Computed values

Task: estimate the DFT-r2SCAN result for B31 NiSi (+2% (100) biaxial strain, out-of-plane dimension fixed) (remark: without LO-TO splitting).
Answer: highest zone-center phonon frequency 390 cm⁻¹
In experiments on NiSi (Pnma), the highest zone-centre phonon is 398 cm⁻¹ (film, Raman scattering at room temperature).

Q: What does DFT-PBEsol give for tetragonal CaS2 [No. 140] (remark: without LO-TO splitting)?
A: The highest zone-center phonon frequency is 482 cm⁻¹.

Q: What does DFT-r2SCAN give for rhombohedral LuLaZnSiO6 [No. 146] (remark: without LO-TO splitting)?
A: The highest zone-center phonon frequency is 752 cm⁻¹.

Task: estimate the DFT-PBEsol result for tetragonal AlScN2 [No. 115] (at p = 2 GPa) (remark: without LO-TO splitting).
Answer: highest zone-center phonon frequency 663 cm⁻¹

Q: What does DFT-r2SCAN give for AgInSe2 [R-3m] (+1.5% biaxial strain in the (11-20) plane, other dimensions held) (remark: without LO-TO splitting)?
A: The highest zone-center phonon frequency is 173 cm⁻¹.
Measurements on unstrained AgInSe2 (I-42d) find a highest zone-centre phonon of 219 cm⁻¹ (single crystal, polarised far-infrared reflectivity at room temperature).

Task: estimate the DFT-r2SCAN result for zinc-blende BeS [F-43m] (-1.5% biaxial strain in the (001) plane) (remark: without LO-TO splitting).
Answer: highest zone-center phonon frequency 571 cm⁻¹

Task: estimate the DFT-PBEsol result for orthorhombic InTeS [No. 63] (at p = 1.5 GPa) (remark: without LO-TO splitting).
Answer: highest zone-center phonon frequency 246 cm⁻¹

Task: estimate the non-SCC DFTB (tight binding) result for 4H-SiC [P63mc] (remark: without LO-TO splitting).
Answer: highest zone-center phonon frequency 800 cm⁻¹
As measured, SiC (3C (zinc blende), F-43m) has a highest zone-centre phonon of 797.5 cm⁻¹ (292 K, FTIR reflectance).

Task: estimate the DFT-PBEsol result for rhombohedral CoRu4Mo [No. 146] (under biaxial strain of +1.6% in the (0001) plane) (remark: without LO-TO splitting).
Answer: highest zone-center phonon frequency 254 cm⁻¹

Q: What does DFT-PBEsol give for tetragonal NiVCaAs2 [No. 119] (fixed SrVNiAs2 cell) (remark: without LO-TO splitting)?
A: The highest zone-center phonon frequency is 309 cm⁻¹.

Task: estimate the DFT-r2SCAN result for Sc3CoAu2 [P4/mmm] (on the lattice of Sc3CoPd2) (remark: without LO-TO splitting).
Answer: highest zone-center phonon frequency 290 cm⁻¹

Q: What does MEAM (force field) give for cubic PtTi3 [No. 223] (under biaxial strain of +2% in the (111) plane) (remark: without LO-TO splitting)?
A: The highest zone-center phonon frequency is 364 cm⁻¹.